First-principles data

Calculations on ordered Sn<sub>0.25</sub>Si<sub>0.25</sub>Ge<sub>0.5</sub> (space group Fmm2) with MS2 yield a V/N of 19.7 Å3/atom.

Calculations on an atomically thin sheet of SnZnSe<sub>2</sub> (space group R3m) (1-layer) with r2SCAN+D3(BJ) yield an electron band mass of 0.44 m_e.

Calculations on a (11-20)-oriented InGaAlP<sub>3</sub> surface (space group P3m1) (5.9-Å-thick slab) with WC yield a valence band maximum below the vacuum level of 5.44 eV.

With MACE-MPA-0 (machine-learned potential), we obtain for a (1 0 1)-oriented tetragonal TlInSe<sub>2</sub> surface (space group I4/mcm) (5.2-Å-thick slab) a surface energy per unit area of 0.14 J/m².

Calculations on a neutral vacant Ga site (VGa) (site 1 of 3) in ordered In<sub>0.25</sub>Ga<sub>0.75</sub>Se (space group P3m1) (referenced to the elemental phases, 32 atoms per supercell, biaxial ε<sub>∥</sub> = -1% in (0001)) with LDA (remark: doubtful: it includes the strain energy of another functional's geometry) yield a formation energy of 2.49 eV.

Calculations on the (100) surface of Na4MgTe2Cl2 (space group I4/mmm) (5.9 Å film) with HSEsol yield an EA of 2.50 eV.

With PBEsol, we obtain for a (0 1 0)-oriented Pt<sub>2</sub>AgCu<sub>4</sub>Al<sub>3</sub> surface (space group Cm) (6.3-Å-thick slab) a density of states within about 0.2 eV of the Fermi energy of 0.432 states/eV per atom.

Calculations on an atomically thin sheet of ordered Mg<sub>0.5</sub>Cd<sub>0.5</sub>Cl<sub>2</sub> (space group C2/m) (2-layer) with HSE06 yield a calculated electronic band gap of 5.56 eV.

With PET-MAD-S 1.6+D3(BJ) (machine-learned potential), we obtain for InGa<sub>2</sub>Sb<sub>3</sub> (space group Imm2) a Voigt–Reuss–Hill shear modulus of 25.77 GPa, an E<sub>Hill</sub> of 65.46 GPa, a Poisson's ratio (Hill) of 0.270, a Vickers hardness (empirical model) of 3.891 GPa, a v<sub>L</sub> (polycrystal) of 3.803 km s⁻¹ and a polycrystalline transverse sound velocity of 2.134 km s⁻¹.

Calculations on a neutral native C interstitial (C<sub>i</sub>) in WTi<sub>3</sub>C<sub>4</sub> (space group R-3m) (cell size N<sub>atoms</sub> = 32) with LDA yield a density of states within about 0.4 eV of the Fermi energy of 0.296 states/eV per atom.

With PBE, we obtain for a (10-10)-oriented AuCuSn<sub>2</sub> surface (space group P-3m1) (7.5-Å-thick slab) a surface energy per unit area of 0.64 J/m².

With r2SCAN, we obtain for TiSnSe<sub>4</sub> (space group P2/m) (remark: doubtful: it includes the strain energy of another functional's geometry) a formation energy of -0.78 eV atom⁻¹.

Calculations on a neutral vacant S site (VS) in 2H-MoS<sub>2</sub> ((0001) biaxial strain ε = +2.4%, 24-atom cell, Mo-rich limit) with PBE+D3(BJ) yield a formation energy of 2.06 eV.

With PBE, we obtain for neutral In on the Ta site (InTa) in wolframite-type InTaO<sub>4</sub> (cell size N<sub>atoms</sub> = 24) a total magnetic moment per cell of 2 μ_B and a largest on-site spin moment of 0.237 μ_B.

With LDA, we obtain for a (1 1 0)-oriented antifluorite Na<sub>2</sub>Te surface (12.9-Å-thick slab) (remark: doubtful: it includes the strain energy of another functional's geometry) a surface energy per unit area of 0.33 J/m².

Calculations on a (10-10)-oriented film of Ti (about 14 Å thick, with tantalum in place of the outermost titanium) with PBE yield an average nearest-neighbor distance of 2.659 Å, a vertical height h between the lowest and highest atoms of 12.98 Å and a distance from a substituted site to the nearest host atom in the film of 2.583 Å.

With PBE0@PBE, we obtain for a (10-10)-oriented CsNiCl3-type CsCdBr<sub>3</sub> surface (6.6-Å-thick slab) a valence band maximum below the vacuum level of 6.94 eV.

With rSCAN, we obtain for a (1 1 0)-oriented CaF2-type CoSi<sub>2</sub> surface (9.4-Å-thick slab) a work function of 5.06 eV. In experiments on CoSi2 (Fm-3m), the work function is 4.55 eV (polycrystal).

Calculations on neutral O at an interstitial site (O<sub>i</sub>) in ordered Ge<sub>2.5</sub>Si<sub>0.5</sub>N<sub>4</sub> (space group F-43m) (28-atom cell, chemical potentials of the pure elements) with PBE+D3(BJ) yield a formation energy of 1.36 eV.

Calculations on a (0 0 1)-oriented pyrite-type MgF<sub>2</sub> surface (7.4-Å-thick slab) with HSE06@PBE yield a calculated electronic band gap of 7.83 eV. When bulk MgF2 (P42/mnm) is measured, the band gap is 12.2 eV.

With LDA, we obtain for Ta<sub>2</sub>NbGe<sub>6</sub> (space group C222) a density of states within about 0.2 eV of the Fermi energy of 0.390 states/eV per atom.

With MACE-MPA-0+D3(BJ) (machine-learned potential), we obtain for a (0 0 1)-oriented CdSb surface (space group Pbca) (12.8-Å-thick slab) a surface energy per unit area of 0.51 J/m².

With MACE-MPA-0 (machine-learned potential), we obtain for Na<sub>2</sub>O (space group Fm-3m) a V/N of 14.6 Å3/atom. Experimentally, it has a volume of 14.25 Å³/atom (diffraction).

Calculations on In5GaPSb4As (space group Cm) with PBE yield a V/N of 32.4 Å3/atom.